formula	space group	system	method	remark	magnetic moment [μB per atom]	measured
OsCoBa2O6	P4/mmm	P4/mmm order with 33% unlike pairs	PBEsol+SOC	-	0.30	-
Pb2RuLiO6	R3	-	hybrid DFT (HSE06)	-	0.12	-
Pt2Ni3Co5	Amm2	+6.75% shear strain between [010] and [001]	DFT (r2SCAN)	-	1.27	-
NiTiO3	R32	-1.5% biaxial strain in the (0001) plane	DFT (r2SCAN)	not the ground state	0.40	unstrained NiTiO3 (R-3): saturation moment per atom = 0.446 μB (in a saturating field, 1.5 K, pulsed-field magnetisation)
Sn2ZnNiU2	P-6m2	-	WC	-	0.80	-
Cu2Ni9Fe	P4/mmm	-	LAK	-	0.76	-
Co3RuNbTa	R3m	+2.4% biaxial strain in the (11-20) plane, other dimensions held	DFT (r2SCAN)	doubtful	0.86	-
Fe3B	I-42m	-	DFT (LDA)	-	1.15	-
MgNi2O3	C2/m	-	optPBE-vdW	doubtful	0.33	-
U2Co3Si	P63/mmc	+3.6% biaxial strain in the (0001) plane	PBEsol+SOC	-	0.15	-
Bi2FeO6	Pnnm	at 10 GPa	hybrid DFT (HSE06)	-	0.10	-
CoMoNb	P3m1	-	DFT-PBEsol	-	0.16	-
Mn2BaGe2	I4/mmm	+2% biaxial strain in the (001) plane	DFT (r2SCAN)	-	1.26	-
CoFeCrYC	Pmmm	-3% biaxial strain in the (001) plane	DFT (LDA)	-	0.24	-
SnIn2Fe6Sb	P-6m2	spins alternating (11-20) planes	DFT-PBEsol	-	0.00	-
manganese tellurite	P2_1/c	-	DFT (r2SCAN)	not the ground state	1.00	-
MnFe3	Pmma	-	hybrid DFT (HSE06)	-	2.93	-
C4H8CuN2O4	P21/c	at 2 GPa	PBEsol+D3(BJ)	-	0.05	-
V2NiMnO7	C2	-	DFT-PBEsol	not the ground state	0.63	-
CoLiCl3	Cmc2_1	spins alternating (001) planes	DFT (LDA)	-	0.00	-
Ru2MnMg	R-3m	-1.5% biaxial strain in the (0001) plane	DFT (r2SCAN)	-	0.00	-
MnSrF6	P312	-	hybrid DFT (HSE06)	-	0.38	-
Al4Cu2CoTa	P4/mmm	-	MS-PBEl	-	0.19	-
Pd5Co	C2/m	-	MS2	-	0.68	-
Pu4SeS3	Pm-3m	+2.4% biaxial strain in the (001) plane	DFT (LDA)	-	2.74	-
GaZnV	P6_3/mmc	at 3 GPa	PBEsol+D3(BJ)-ATM	-	0.32	-
Co2Ag3Al3	P4/mmm	-	SCAN+rVV10	-	0.28	-
gamma′-Co3Ti	-	-1.5% biaxial strain in the (110) plane	MVS	doubtful	0.70	-
Ni4Pd3	I4/mmm	on the lattice of Ni4Ag3	DFT-PBEsol	-	0.51	-
TaCrSr2O6	P4/mbm	-	TASK	not the ground state	0.30	-
NiUBa2O6	Fm-3m	-	DSH	-	0.20	-
RuGaCl6	R-3	+3% biaxial strain in the (0001) plane, other dimensions held	DFT (r2SCAN)	-	0.12	-